Calculated properties

With rSCAN, we obtain for intermetallic CePt (Pm-3m) a density of states within about 0.2 eV of the Fermi level of 2.593 states/eV per atom, a mean Fermi velocity of 1.959 10⁵ m/s, a spin polarisation near the Fermi level of 69.30 % and a largest spin moment on one atom of 0.740 μB.
With DFT (PBEsol), we obtain for GeSiO4 (C2221) a longest distance from O to its first shell of neighbours of 1.742 Å.
Calculations on mercury bismuth iodide (Hg$_3$BiI$_3$) (Pm) with WC (remark: doubtful: it includes the strain energy of another functional's geometry) yield a formation energy of -0.28 eV per atom.
Calculations on intermetallic Mg$_3$La$_3$Pt$_2$Ni (P-62m) with r2SCAN meta-GGA yield a density of 7.484 g/cm³, a mean distance to the nearest neighbour of 2.905 Å, a lattice constant a of 7.641 Å, a lattice constant c of 4.118 Å and a mean distance from the Ni site to its 6 nearest neighbours of 2.713 Å.
With rVV10, we obtain for C$_{10}$H$_{12}$N$_4$O$_5$Te (P1) a lowest optical phonon at the zone centre (negative if imaginary) of 60.88 cm⁻¹.
With B3LYP, we obtain for rhombohedral BN a theoretical smallest direct gap of 6.468 eV. Experimentally, BN (hexagonal (h-BN), P63/mmc) has a smallest direct gap of 6.4 eV (film, 300 K, photocurrent spectroscopy).
Calculations on intermetallic Ba$_2$ZnBi$_2$ (Cmc2$_1$) (same cell size and shape as Ba$_2$CdBi$_2$) with DFT (PBEsol) yield a theoretical band gap of 0.00 eV.
With r2SCAN0, we obtain for barium sodium bismuth sulfide (BaNaBiS$_3$) (P2$_1$/m) a theoretical smallest direct gap of 2.819 eV.